Within DFT-r2SCAN, a neutral K vacancy (site 1 of 2) in trigonal Nb₂ZrK₃O₉ in P-3m1, No. 164 (30-atom cell, μ_i = μ_i(pure element)) is found to have a formation enthalpy of 5.24 eV.
Within DFT-PBEsol, tetragonal CoZrGe (100) in P4/nmm, No. 129 (7.6 Å thick layer) is found to have an E_vac − E_F of 3.98 eV.
A neutral Zn vacancy in orthorhombic SnZnSc in Pnma, No. 62 (24-atom cell, μ_i = μ_i(pure element)) was studied in DFT-HSE06 (remark: doubtful: it includes the strain energy of another functional's geometry), where its formation enthalpy equals 0.15 eV.
Te-site Bi in rhombohedral MoWS₃Te in R3m, No. 160 (1 out of 4) was studied in DD-RSH-CAM (remark: doubtful), where its net spin magnetic moment per cell equals 0.000 μ_B and its largest single-site spin moment (m_max) equals 0.003 μ_B.
In experiments on Sb2S3 (Pnma), the volume is 24.37 Å³/atom (diffraction). Sb2S3 in P-1 was studied in PET-OMat-S+D3(BJ) (machine-learned potential) (remark: doubtful: it relaxed to a cell whose proportions differ from the given one's by over 8%), where its volume per atom equals 25.8 Å^3/atom.
Sb3AsTe3 in C2/m was studied in HSE12s, where its DOS within ~0.4 eV of E_F equals 0.115 states/eV per atom.
Within PET-OMAD-S (machine-learned potential), Y2GaSi2 in Immm is found to have an E_f of -0.78 eV atom⁻¹.
Y-site Ca in tetragonal Al₆GaYN₈ in P-42m, No. 111 (1 out of 4) was studied in DFT-r2SCAN, where its lattice parameter a equals 4.496 Å, its c-axis length equals 9.002 Å, its average of the 4 shortest interatomic distances from the doping site equals 2.217 Å and its relative change in mean atomic volume equals -0.095 %.
Within r²SCAN+SOC, Ta-site Bi in tetragonal W₆TaTi in P4/mmm, No. 123 (1 out of 4) is found to have a DOS within ~0.4 eV of E_F of 0.557 states/eV per atom.
Within PET-OMat-S (machine-learned potential), the (11-20) surface of WB2 in R-3m (11.7 Å film) is found to have a surface formation energy of 3.36 J m⁻².
Within DFT-r2SCAN, tetragonal AlNbC (110) in P4/nmm, No. 129 (4.4 Å thick layer) (remark: doubtful) is found to have a DOS within ~0.2 eV of E_F of 0.479 states/eV per atom.
Within PET-MAD-S 1.6 (machine-learned potential), tetragonal Pd₁₀Pt₂AsP in I4/mmm, No. 139 is found to have an E_f of -0.26 eV atom⁻¹.
hexagonal CuMg₅ in P-62m, No. 189 was studied in TM (remark: doubtful: it includes the strain energy of another functional's geometry), where its E_f equals 0.05 eV atom⁻¹.
Within DFT-PBEsol, trigonal Ag₂Pt₇ (0001) in P-31m, No. 162 (6.9 Å thick layer) is found to have a surface formation energy of 1.63 J m⁻².
Within HSEsol, tetragonal Zn₅Ir₄ (110) in I4/mmm, No. 139 (16.9 Å thick layer) is found to have an E_vac − E_F of 5.19 eV.
Within TASK, orthorhombic SnLu₂GeO₇ in Imma, No. 74 is found to have an orientationally averaged effective hole mass (harmonic average) of 1.983 m_e.
orthorhombic Cd₂Zn₂Pd₄Pt₃NiSc₄ in Fmm2, No. 42 was studied in SG4, where its theoretical bandgap equals 0.00 eV.
tetragonal AuCa₂Sr in P4mm, No. 99 was studied in DFT-PBEsol, where its DOS within ~0.4 eV of E_F equals 0.878 states/eV per atom.
A neutral Au-on-Ru antisite in cubic AuRuNb₆ in Pm-3, No. 200 (supercell of 32 atoms) was studied in BEEF-vdW, where its DOS within ~0.4 eV of E_F equals 0.944 states/eV per atom.
Ta2Mo5 in R-3m was studied in r²SCAN+SOC (remark: doubtful: it includes the strain energy of another functional's geometry), where its E_f equals -0.16 eV atom⁻¹.
Experiment gives bulk AgAlO2 (β, cristobalite type) a band gap of 2.95 eV. Within HISS, the (110) surface plane of tetragonal silver aluminate (AgAlO₂) in I-42d, No. 122 (10.5 Å thick layer) is found to have a theoretical bandgap of 3.24 eV.
Within HSEsol, orthorhombic CoLuH₃ (100) in Cmcm, No. 63 (7.1 Å thick layer) (remark: doubtful: this k-mesh is coarse for a metal) is found to have an IP of 3.54 eV.
Within DFT-PBEsol, rhombohedral Zn₆Ir₂Mg (11-20) in R-3m, No. 166 (14.6 Å thick layer) is found to have a surface formation energy of 1.24 J m⁻².
Cu-site Be in stannite copper cadmium tin selenide (1 out of 10) was studied in DFT-HSE06, where its substitution energy E_sub equals 0.26 eV.